DFT results

Cs2KI3 (cesium potassium iodide) (P-3m1) by DFT (r2SCAN) -> calculated electronic band gap 4.42 eV
HfTl2Br2I4 (C2/m) by hybrid DFT (HSE06) -> calculated electronic band gap 3.12 eV
Sc3Pd2Ru (P4/mmm) by DFT (r2SCAN) -> cell volume per atom 17.3 A^3/atom
intermetallic ZrZn2Ga (I4/mmm) by DFT (PBEsol) -> formation energy -0.25 eV atom⁻¹
Al2GaP2Sb (I-4m2), -3.6% strain along the [001] axis, no transverse cell relaxation by hybrid DFT (HSE06) -> calculated electronic band gap 1.56 eV
HfZrRu2Sb2 (P-4m2) by optB88-vdW -> B_0 137 GPa
Na4Au2PBi (Amm2) by hybrid DFT (HSE06) -> cell volume per atom 24.6 A^3/atom
LaAs2 (lanthanum diarsenide) (P21/m) by DFT (r2SCAN) -> cell volume per atom 25.0 A^3/atom; vs expt.: LaAs2 (Cc): volume = 24.90 Å³/atom (295 K, diffraction)
TlNa2PBr6 (R-3) by DFT (PBEsol) -> Debye temperature derived from elastic moduli 142.9 K
intermetallic ZrAuGa2 (P4/mmm) by DFT (PBEsol) -> cell volume per atom 17.1 A^3/atom
OsRuFe2P8 (osmium ruthenium iron phosphide) (C2/m), [001] axis strained uniaxially by +2% by DFT (r2SCAN) -> energy difference ΔE with respect to the unstrained lattice 7.805 meV/atom, stress along the uniaxial loading direction (positive for tension) 8.949 GPa
CuAgCdSnS2Se2 (P1) by DFT (r2SCAN) -> average bond length from Cu to its 4 closest atoms 2.355 angstrom
Nb2Ge (P-62m) by AM05 -> density of electronic states g(E) within roughly 0.2 eV on either side of the Fermi level 0.959 states/eV per atom
AlRhF6 (R-3), +3% uniaxial strain along [1-100], other dimensions held by DFT (r2SCAN) (remark: without LO-TO splitting) -> highest phonon wavenumber at q = 0 (without LO–TO splitting) 657 cm^-1
intermetallic CaYZn (Cm) by DFT (PBEsol) (remark: doubtful: it relaxed to a cell whose proportions differ from the given one's by over 8%) -> density of electronic states g(E) within roughly 0.4 eV on either side of the Fermi level 0.937 states/eV per atom, largest normal-mode wavenumber at the simulation cell's Brillouin-zone center 195.9 cm^-1
MgHgS2 (magnesium mercury sulfide) (Pmc21) by DFT (PBEsol) -> electron band mass 0.16 m_e
BaCu2O4 (barium copper oxide) (I41/a) by r²SCAN0 -> calculated direct gap E_g,dir 3.187 eV
Ta2CN (Amm2) by DFT (r2SCAN) -> formation energy -0.85 eV atom⁻¹
SrPtZn2 (R3m) by PET-OMat-S (machine-learned potential) -> cell volume per atom 23.0 A^3/atom
AlGaTe3 (Cc), -2% biaxial strain in the (100) plane by DFT (PBEsol) -> energy difference ΔE with respect to the unstrained lattice 5.544 meV/atom, ⟨σ_∥⟩ (tension positive) -1.534 GPa
HfPdCu4 (F-43m) by MACE-MPA-0 (machine-learned potential) -> aggregate compressional wave velocity V_P 4.741 km/s, aggregate shear-wave velocity V_S 2.462 km/s, Debye temperature derived from elastic moduli 343.1 K
intermetallic Nb6RuIr (Pm-3) by hybrid DFT (HSE06) -> calculated electronic band gap 0.00 eV
CdI2-type vanadium(IV) telluride, -4.5% isotropic strain within the (0001) plane by r²SCAN+D3(BJ)+SOC -> calculated electronic band gap 0.00 eV
LaGa6AlN8 (lanthanum gallium aluminum nitride) (P-42m) by DFT (PBEsol) -> static dielectric constant ε_0 13.0
Al2InNSb2 (Cm) by DFT (LDA) -> formation energy -0.33 eV atom⁻¹
intermetallic Ag5Au (Pmmm) by DFT (PBEsol) (remark: without LO-TO splitting) -> highest phonon wavenumber at q = 0 (without LO–TO splitting) 173 cm^-1
HfZrTa2V4Ge4 (I4mm) by HISS -> calculated electronic band gap 0.00 eV
Pb2CdSnTe4 (R-3m) by DFT (PBEsol) -> frequency of the lowest Γ-point optical mode (negative values denote imaginary frequencies) 40.80 cm^-1
intermetallic AuSnBi (F-43m) by DFT (PBEsol) -> B_0 76 GPa
hexagonal diamond elemental silicon, +0.75% isotropic strain within the (0001) plane by EDIP (force field) (remark: without LO-TO splitting) -> highest phonon wavenumber at q = 0 (without LO–TO splitting) 625 cm^-1; vs expt.: unstrained Si (4-layer polytype, P63/mmc): highest zone-centre phonon = 516 cm⁻¹ (powder, Raman at room temperature)
InBSb2 (P-4m2), [100] axis strained uniaxially by +1% by r²SCAN+D4 -> cell volume per atom 25.7 A^3/atom
RbCoSe2 (rubidium cobalt selenide) (I-4m2) by DFT (PBEsol) -> frequency of the lowest Γ-point optical mode (negative values denote imaginary frequencies) 83.56 cm^-1